DFT results

EAM (force field) run on CoPd2Ni3 (Amm2), -2.4% biaxial strain in the (001) plane finished: total energy per atom referenced to zero strain = 6.852 meV per atom, ⟨σ∥⟩ (tension positive) = -3.965 GPa
hybrid DFT (HSE06) run on orthorhombic SrCuOTe (Cmcm, No. 63) finished: calculated bandgap = 0.00 eV
DFT (r2SCAN) run on CdGeAs2 (Aem2), +1.6% biaxial strain in the (100) plane, other dimensions held finished: mean nearest-neighbour distance = 2.489 angstrom, minimum first-shell distance around Cd = 2.623 angstrom, maximum distance from Cd to its first-shell neighbors = 2.714 angstrom
optB88-vdW run on rhombohedral Ag2TaNbO6 (R-3, No. 148), +2% uniaxial strain along [0001], other dimensions held finished: calculated bandgap = 1.37 eV
DFT (PBE) run on In3ScAl2N6 (P31m), -0.8% uniaxial strain along [11-20] finished: electron effective mass = 0.19 mₑ
DFT (PBE) run on monoclinic ordered Sn0.25Si0.75 (P2_1/m, No. 11) finished: calculated bandgap = 0.00 eV
r²SCAN+rVV10 run on NbSnS2Se2 (P3m1) finished: N(E) within ~0.2 eV of EF = 0.529 states/eV per atom
DFT (PBE) run on Sr2WO5 (C2/m) (remark: doubtful) finished: direction-averaged hole mass mh (harmonic mean) = 3.381 mₑ
DFT (PBEsol) run on Bi, sheet finished: average two-dimensional elastic modulus E2D = 26.26 N/m
DFT (r2SCAN) run on Al3P2As (P3m1), -1.6% biaxial strain in the (0001) plane finished: total energy per atom referenced to zero strain = 6.745 meV per atom, ⟨σ∥⟩ (tension positive) = -3.219 GPa
DFT (PBEsol) run on tetragonal HfZrSnGeO8 (I-4, No. 82), on the lattice of HfZrTiGeO8 finished: mean nearest-neighbour distance = 1.909 angstrom, average of the 4 shortest interatomic distances from the Sn site = 1.968 angstrom
DFT (r2SCAN) run on TlI, atomically thin sheet, +2% biaxial strain in its plane finished: VBM depth below vacuum = 5.65 eV
MACE-MPA-0 (machine-learned potential) run on rhombohedral GeSe finished: shear modulus (VRH average) = 14.87 GPa, VRH-averaged elastic modulus E = 38.24 GPa, single-crystal elastic constant C11 = 80.97 GPa, single-crystal elastic constant C12 = 24.92 GPa, single-crystal elastic constant C13 = 23.57 GPa, single-crystal elastic constant C33 = 22.89 GPa
DFT (PBE) run on monoclinic Sn4GeSi7 (Pm, No. 6), -3% biaxial strain in the (001) plane (remark: doubtful: so small a gap may close between the k-points) finished: calculated bandgap = 0.07 eV
rigid-ion Morse (force field) run on cubic Mg2ZrSnO6 (Fm-3m, No. 225) (remark: without LO-TO splitting) finished: maximum zone-center phonon frequency (no LO-TO splitting) = 1008 1/cm
DFT (LDA) run on HfSi (Cmmm) finished: mean atomic volume = 16.6 Å³/atom [observed: HfSi (Pnma): volume = 16.97 Å³/atom (diffraction)]
DFT (PBEsol) run on spinel CoCr2O4 (Fd-3m, No. 227) finished: density = 5.403 g/cc, mean nearest-neighbour distance = 1.948 angstrom, unit cell dimension a = 8.232 angstrom, average of the 4 shortest interatomic distances from the Co site = 1.939 angstrom [observed: density = 5.26 g/cm³ (spinel, X-ray density), a = 8.332 Å (spinel, X-ray diffraction)]
HSEsol run on InAlN2 (P3m1) finished: calculated lowest direct bandgap = 2.053 eV [observed: Al0.5In0.5N (alloy, wurtzite, P63mc): optical gap = 2.56 eV (film, sputtered on sapphire, degenerate n-type 10^20-10^21 cm-3, Burstein-Moss shifted)]
DFT (PBE) run on monoclinic LaYSc2O6 (Pm, No. 6), at 4.5 GPa finished: direction-averaged hole mass mh (harmonic mean) = 2.447 mₑ
LAK run on cubic NiW2 (Fm-3m, No. 225) finished: N(E) within ~0.2 eV of EF = 1.221 states/eV per atom, ⟨vF⟩ = 3.813 10⁵ m/s
DFT (LDA) run on tetragonal Mn6ZnGeC2 (P4/mmm, No. 123), +1% uniaxial strain along [001] finished: N(E) within ~0.2 eV of EF = 0.854 states/eV per atom, degree of spin polarisation around EF = -19.38 %, maximum atom-resolved spin moment = 1.606 Bohr magnetons, total energy per atom referenced to zero strain = 1.431 meV per atom, axial stress under uniaxial loading (tensile positive) = 4.465 GPa
DFT (PBE) run on V3Hf2Ta3C8 (Pm) finished: mean atomic volume = 10.8 Å³/atom
WC run on FePtNi (Imm2) finished: magnetization M = 1.25 μ_B/atom
rigid-ion Morse (force field) run on high-temperature clinoenstatite (MgSiO3) (C2/c), +1% uniaxial strain along [001] finished: total energy per atom referenced to zero strain = 0.634 meV per atom, axial stress under uniaxial loading (tensile positive) = 1.861 GPa